We ran PBEsol on BaPbSn2O6 (P4/mmm) and found that its cell length a is 4.096 angstrom, its c-axis length is 8.184 angstrom, its crystallographic density Dx is 8.197 g/cm^3 and its mean nearest-neighbor separation is 2.211 angstrom. We ran PBEsol on ordered Cd0.75Zn0.25Se (P-43m) and found that its cell length a is 5.975 angstrom, its crystallographic density Dx is 5.593 g/cm^3 and its mean nearest-neighbor separation is 2.525 angstrom. When HfWSi2O8 (Imm2) (ε_biax = -1% in the (001) plane) is calculated with r²SCAN, the cell length a is 6.161 angstrom, the b is 6.181 angstrom, the c-axis length is 6.067 angstrom, the crystallographic density Dx is 7.855 g/cm^3, the mean nearest-neighbor separation is 1.793 angstrom and the minimum first-shell coordination distance d_min of Hf is 1.964 angstrom. We ran PBE on Co3SmCaAs2 (Pmma) and found that its cell length a is 9.174 angstrom, its b is 3.939 angstrom and its c-axis length is 6.774 angstrom. When 2H-MnBaO3 (P6_3/mmc) (moments aligned ferromagnetically) is calculated with PBEsol, the cell length a is 5.671 angstrom, the c-axis length is 4.852 angstrom, the crystallographic density Dx is 5.904 g/cm^3 and the mean nearest-neighbor separation is 2.089 angstrom. Experiment gives MnBaO3 (BaNiO3 type, P63/mmc) a = 5.7, c = 4.8 Å (low-temperature form). Experiment gives MnBaO3 (β, hexagonal, P63/mmc) a density of 6.11 g/cm³ (X-ray density). We ran PBE on Sn2CuAu (P-6m2) (ε_biax = -0.8% in the (0001) plane) and found that its cell length a is 4.275 angstrom, its c-axis length is 10.78 angstrom, its crystallographic density Dx is 9.692 g/cm^3, its mean nearest-neighbor separation is 2.687 angstrom, its minimum first-shell coordination distance d_min of Cu is 2.494 angstrom and its longest Cu bond length in the first coordination shell is 2.765 angstrom. When SnSiO4 (Pmn21) (-0.75% biaxial strain in the (100) plane) is calculated with PBEsol, the cell length a is 2.979 angstrom, the b is 9.036 angstrom, the c-axis length is 4.396 angstrom, the crystallographic density Dx is 5.916 g/cm^3, the mean nearest-neighbor separation is 1.854 angstrom and the minimum first-shell coordination distance d_min of Sn is 2.003 angstrom. We ran PBEsol on B2 MnPd (Pm-3m) and found that its cell length a is 3.050 angstrom, its crystallographic density Dx is 9.445 g/cm^3, its mean nearest-neighbor separation is 2.641 angstrom, its minimum first-shell coordination distance d_min of Pd is 2.641 angstrom and its longest Pd bond length in the first coordination shell is 2.641 angstrom. Experimentally, MnPd (Pm-3m) has a = 3.15 Å (diffraction). We ran PBE on FeTiH2 (Cmmm) and found that its cell length a is 6.161 angstrom, its b is 7.029 angstrom, its c-axis length is 2.810 angstrom, its crystallographic density Dx is 5.770 g/cm^3 and its mean nearest-neighbor separation is 1.841 angstrom. When FeTiH2 (phase not stated) is measured, the density is 5.47 g/cm³. We ran PBE on Ti3Hf2B2C3 (Cm) (ε_biax = +0.5% in the (010) plane) and found that its cell length a is 10.17 angstrom, its b is 4.553 angstrom, its c-axis length is 7.216 angstrom, its crystallographic density Dx is 7.810 g/cm^3, its mean nearest-neighbor separation is 2.217 angstrom and its minimum first-shell coordination distance d_min of C is 2.144 angstrom. When Mn4CaSr3O12 (C2) is calculated with PBE+U, the cell length a is 9.419 angstrom, the b is 5.497 angstrom, the c-axis length is 9.406 angstrom and the β (conventional cell) is 109.4 deg. We ran PBE on AlGa2Sb3 (P3m1) (ε_biax = +0.8% in the (0001) plane) and found that its cell length a is 4.418 angstrom, its c-axis length is 21.63 angstrom, its crystallographic density Dx is 4.829 g/cm^3, its mean nearest-neighbor separation is 2.704 angstrom, its minimum first-shell coordination distance d_min of Sb is 2.701 angstrom and its longest Sb bond length in the first coordination shell is 2.711 angstrom. We ran PBE+D3(BJ) on WTaS3Se (P3m1) (ε_biax = +1% in the (0001) plane) and found that its cell length a is 3.288 angstrom, its c-axis length is 12.20 angstrom, its crystallographic density Dx is 7.852 g/cm^3, its mean nearest-neighbor separation is 2.465 angstrom, its minimum first-shell coordination distance d_min of Ta is 2.448 angstrom and its longest Ta bond length in the first coordination shell is 2.582 angstrom. We ran r2SCAN+D3(BJ) on LiOH (P4/nmm) (ε_biax = +2% in the (001) plane) and found that its cell length a is 3.545 angstrom, its crystallographic density Dx is 1.598 g/cm^3, its mean nearest-neighbor separation is 1.292 angstrom, its minimum first-shell coordination distance d_min of Li is 1.949 angstrom, its longest Li bond length in the first coordination shell is 1.949 angstrom and its lattice strain Δd/d0 of the (001) planes is -2.592 %. Measurements on unstrained LiOH (P4/nmm) find a = 3.546, c = 4.334 Å (diffraction). Measurements on unstrained LiOH (P4/nmm) find a density of 1.4 g/cm³. We ran PBE on Pd3Co5Si2Ge2 (Pmm2) (P = 4.5 GPa) and found that its cell length a is 3.955 angstrom, its b is 5.210 angstrom, its c-axis length is 7.186 angstrom, its crystallographic density Dx is 9.143 g/cm^3 and its mean nearest-neighbor separation is 2.359 angstrom. When Sn2S3Se (P21/m) (-2.25% biaxial strain in the (001) plane) is calculated with PBE+D3(BJ), the cell length a is 6.277 angstrom, the b is 3.629 angstrom, the c-axis length is 11.96 angstrom, the crystallographic density Dx is 5.030 g/cm^3, the mean nearest-neighbor separation is 2.585 angstrom and the minimum first-shell coordination distance d_min of Se is 2.677 angstrom. When ordered Hf0.5Ti0.5N (R3m) is calculated with PBEsol, the cell length a is 3.335 angstrom, the c-axis length is 16.29 angstrom, the crystallographic density Dx is 8.074 g/cm^3 and the mean nearest-neighbor separation is 2.013 angstrom. We ran PBE on Pb3SnS2Se2 (Pmmm) (-3% uniaxial strain along [100]) and found that its cell length a is 4.175 angstrom, its b is 6.078 angstrom, its c-axis length is 8.761 angstrom, its crystallographic density Dx is 7.189 g/cm^3, its mean nearest-neighbor separation is 3.010 angstrom and its minimum first-shell coordination distance d_min of Pb is 3.018 angstrom. We ran PBEsol on HfNb3N4 (Pmm2) (-0.75% biaxial strain in the (010) plane) and found that its cell length a is 2.969 angstrom, its b is 5.506 angstrom, its c-axis length is 5.149 angstrom, its crystallographic density Dx is 10.13 g/cm^3, its mean nearest-neighbor separation is 2.188 angstrom and its minimum first-shell coordination distance d_min of N is 2.175 angstrom. When Si7C4Ge3 (R3m) (at 0.5 GPa) is calculated with rev-vdW-DF2, the cell length a is 3.044 angstrom, the c-axis length is 74.73 angstrom, the crystallographic density Dx is 3.843 g/cm^3, the mean nearest-neighbor separation is 2.088 angstrom, the minimum first-shell coordination distance d_min of Si is 1.847 angstrom and the longest Si bond length in the first coordination shell is 2.749 angstrom. We ran PBEsol on WMo2Si6 (C222) and found that its cell length a is 4.583 angstrom, its b is 7.931 angstrom, its c-axis length is 6.585 angstrom, its crystallographic density Dx is 7.551 g/cm^3, its mean nearest-neighbor separation is 2.555 angstrom and its minimum first-shell coordination distance d_min of Mo is 2.563 angstrom. When Ga6P5As (Cm) is calculated with r²SCAN, the cell length a is 16.90 angstrom, the b is 3.880 angstrom, the c-axis length is 7.761 angstrom, the crystallographic density Dx is 4.345 g/cm^3, the mean nearest-neighbor separation is 2.365 angstrom and the β (conventional cell) is 103.3 deg. We ran PBEsol on AlGaLi2O4 (Pc) (ε_biax = +1% in the (001) plane) and found that its cell length a is 5.004 angstrom, its b is 6.394 angstrom, its c-axis length is 5.296 angstrom, its crystallographic density Dx is 3.421 g/cm^3, its mean nearest-neighbor separation is 1.847 angstrom and its minimum first-shell coordination distance d_min of O is 1.775 angstrom. When Pd2CoTi3Ge3 (Amm2) (+1% uniaxial deformation along [001]) is calculated with PBE, the cell length a is 3.714 angstrom, the b is 11.44 angstrom, the c-axis length is 6.445 angstrom, the crystallographic density Dx is 7.680 g/cm^3, the mean nearest-neighbor separation is 2.499 angstrom and the minimum first-shell coordination distance d_min of Ti is 2.641 angstrom.